First-principles data

monoclinic TlAlSSe (Pm, no. 6)
functional: HSE06+D3(BJ)
calculated band gap: 0.83 eV

SiSTe (R-3m), +0.75% biaxial strain in the (0001) plane
functional: r2SCAN+D3(BJ)
average DOS within approximately ±0.2 eV of the Fermi level: 0.320 states/eV per atom
strain energy: 1.298 meV per atom
direction-averaged in-plane stress σip (positive for tension): 1.262 GPa

AlGa3P2Sb2 (C2), -2% biaxial strain in the (100) plane
functional: PBEsol
remark: without LO-TO splitting
highest Γ-point phonon frequency: 432 1/cm

rhombohedral ScInS2 (R-3m, no. 166), -1% biaxial strain in the (0001) plane
functional: HSE06
calculated Eg (direct): 2.101 eV
strain energy: 1.755 meV per atom
direction-averaged in-plane stress σip (positive for tension): -1.122 GPa

orthorhombic K2PdSe2 (Immm, no. 71)
functional: PBEsol+DMFT
calculated band gap: 1.12 eV

hexagonal ZnTe (P6422, no. 181), +2.4% biaxial strain in the (11-20) plane, other dimensions held
functional: LDA
remark: without LO-TO splitting
highest Γ-point phonon frequency: 186 1/cm
measured: unstrained ZnTe (zinc blende, F-43m): highest zone-centre phonon = 177 cm⁻¹ (single crystal, 300 K, off-resonance Raman)

cubic Cu2P (Fm-3m, no. 225)
functional: PET-OMAD-S (machine-learned potential)
atomic volume: 13.2 Å³ per atom

monoclinic InGaBi2S2 (Cm, no. 8)
functional: LDA
remark: doubtful: the gap is so narrow that the bands may be inverted
average electron effective mass: 0.11 m_0

hexagonal Zn2SbTe (P-6m2, no. 187)
functional: r²SCAN
atomic volume: 23.1 Å³ per atom

tetragonal BaSrLa4Cd2O10 (I422, no. 97)
functional: HISS
calculated Eg (direct): 5.121 eV

orthorhombic Ba2Sc2AsP (Imma, no. 74)
functional: HISS
atomic volume: 32.8 Å³ per atom

orthorhombic Na2ZnSiS2Se2 (Fmm2, no. 42), -1.2% biaxial strain in the (010) plane
functional: HSE06
calculated Eg (direct): 2.564 eV

monoclinic GaIn2BP4 (Pm, no. 6)
functional: r²SCAN
enthalpy of formation: -0.25 eV atom⁻¹

monoclinic Cd2ZnSeSTe (C2, no. 5)
functional: Stillinger-Weber (force field)
polycrystalline transverse sound velocity: 2.341 km/s
Debye temperature derived from elastic moduli: 259.4 K

orthorhombic HfSc3Ni2 (Fmm2, no. 42)
functional: HSEsol
lowest optical-branch frequency at the BZ center (negative for an imaginary mode): 82.57 1/cm

tetragonal ordered Hf0.75Ti0.25N (P4/mmm, no. 123)
functional: r²SCAN
calculated density: 11.88 g/cm^3
average nearest-neighbor distance: 2.190 angstrom
lattice parameter a: 3.161 angstrom
c: 8.941 angstrom
Ti-site bond length averaged over the 6 nearest neighbours: 2.226 angstrom